Cd4MnTe5 [I-4] (temperature: 300, grain: 50, mass of: Mn, mass: 112.4) was studied in Boltzmann equation in r2SCAN, with Mn's mass set to 112.4 (remark: without scattering by spins), where its average lattice thermal conductivity at 300 K (BTE, r2SCAN) with the atomic mass of one element changed equals 5.26 W/m-K, its largest principal value of the r2SCAN BTE lattice thermal conductivity tensor at 300 K with the mass of one element artificially altered equals 5.38 W/m-K, its smallest principal component of the lattice thermal conductivity tensor at 300 K from the Boltzmann transport equation with r²SCAN and a modified mass for one element equals 5.02 W/m-K, its ratio of κph along the most conductive direction to that along the least conductive at 300 K with one element assigned a different mass (Boltzmann transport, r²SCAN meta-GGA) equals 1.07, its isotopically pure average lattice thermal conductivity at 300 K (r2SCAN, BTE, one element's mass changed) equals 5.31 W/m-K and its κL along a at 300 K (BTE, r2SCAN, one element's mass modified) equals 5.38 W/m-K.
Within r²SCAN, Sc2TaC2 [P3m1, No. 156] is found to have a density ρ of 6.69 g/cc, a cohesive energy of 6.81 eV/atom and a density of states at the Fermi level of 0.48 per eV per atom.
Within r²SCAN, Ho2Sn2O7 [Fd-3m, No. 227] is found to have a density ρ of 8.13 g/cc and an energy above the convex hull of competing phases of -59 meV/atom.
Within r2SCAN+rVV10, Ba2SrSb2 [P21/c, No. 14] is found to have a density ρ of 4.61 g/cc, an energy above the convex hull of competing phases of 50 meV/atom and a cohesive energy of 3.63 eV/atom.
CaTbPt6 [P4/mmm, No. 123] was studied in r²SCAN (remark: 4f levels left out), where its computed band gap equals 0.00 eV.
Within r²SCAN, Pr2Pt3Si5 [Ibam, No. 72] is found to have a plasma energy ħω_p (r2SCAN) of 3.10 eV, a r2SCAN resistivity of a square wire of width 8 nm at 300 K of 52.3 μΩ·cm, a phonon-limited resistivity at 77 K from the Ziman formula (r2SCAN) of 5.11 μΩ·cm, a τ_Drude (300 K, r2SCAN) of 14.1 fs, a r2SCAN relative temperature coefficient of the electron-phonon resistivity, d(ln ρ)/dT, at 300 K of 0.381 % per K and a resistivity ratio of the least conductive to the most conductive direction at the r2SCAN level of 2.17.
ZrMn4Si2 (221) [P42/mnm, No. 136] was studied in r²SCAN, where its specific surface energy equals 1.87 J m-2.
Within r2SCAN+D4, ZnN2H4Te [P21, No. 4] is found to have a density ρ of 3.63 g/cc and an energy above the convex hull of competing phases of 135 meV/atom.
Y2FeCo2 [Immm, No. 71] was studied in r2SCAN+DMFT at 600 K with a fixed double counting, where its relative change in resistivity for a tenfold reduction in the assumed scattering rate equals 24 %, its paramagnetic PF (DMFT, 600 K) equals 0.2 μW/(cm K²) and its electronic contribution to the thermal conductivity at 600 K (DMFT) equals 12.96 W/m-K.
Mg7Al22O40 [Cm, No. 8] was studied in a photodiode's simulation (drift-diffusion, with HSE06's gap and AMSET on r2SCAN's bands), where its photodiode cut-off frequency equals 2.08 GHz, its η × f_3dB equals 1.64 GHz, its photodiode saturation current density equals 533.5 A/cm² and its QE at 193 nm equals 79 %.
Experimentally, TlBS2 (R-3m) has a volume of 20.49 Å³/atom (diffraction). Within r2SCAN+rVV10, TlBS2 [R-3m] is found to have a cell volume per atom of 20.5 Å³/atom.
Within r2SCAN, intrinsic part, bands filled at 300 K, HfNi2Si3 [I4/mmm, No. 139] is found to have a r2SCAN spin Hall conductivity with spin polarization parallel to the spin current of 135 ħ/e S/cm and an intrinsic spin Hall conductivity calculated with r²SCAN of 1 ħ/e S/cm.
Within r²SCAN, the (061) surface of Ta7Mo5 [Cmmm] is found to have a WF of 4.69 eV.
Within r2SCAN+rVV10, wurtzite-derived ZnSiN2 (110) is found to have a specific surface energy of 2.33 J m-2.
Within HSE06, SrBiO3 [P21/c, No. 14] is found to have a computed Eg (direct) of 2.02 eV.
Within r2SCAN+rVV10, ordered In0.75Ga0.25Sb (331) [P-43m, No. 215] is found to have a specific surface energy of 0.67 J m-2.
Within r²SCAN, Sr3MoO6 [R-3, No. 148] is found to have a me* of 1.88 m_0.
Within r²SCAN, Ba3Al3N5 [P-1] is found to have a total magnetic moment per atom of 0.00 μ_B/atom.
Sm2Tc3Si4 [P-1, No. 2] was studied in r²SCAN, where its ΔHf equals -0.69 eV/atom.
Within PBEsol, with HSE06's band energies, chalcopyrite CdSiP2 is found to have a p-type weighted mobility μp(md*/m0)^(3/2) of 86 cm²/(V s) and a μh ⊥ c (tetragonal, trigonal or hexagonal) of 240 cm²/(V s).
Within r²SCAN, Ba2LaAg5Se6 [C2/m, No. 12] is found to have a shear modulus G of 20 GPa and a Young's modulus of elasticity of 52 GPa.
ordered In0.5Ga0.5N [Pmc21, No. 26] was studied in r²SCAN, where its cell volume per atom equals 13.3 Å³/atom.
Within r2SCANh, ErBiTe3 [R3m] (remark: 4f levels left out) is found to have a computed Eg (direct) of 1.71 eV.
Zr2N2Po [P63/mmc, No. 194] was studied in Boltzmann equation in r2SCAN, where its proportion of κL due to wave-like phonon tunnelling at 300 K (Boltzmann equation, r2SCAN) equals 0.61 % and its average frequency-normalised phonon broadening at 300 K at the r2SCAN level equals 1.2 %.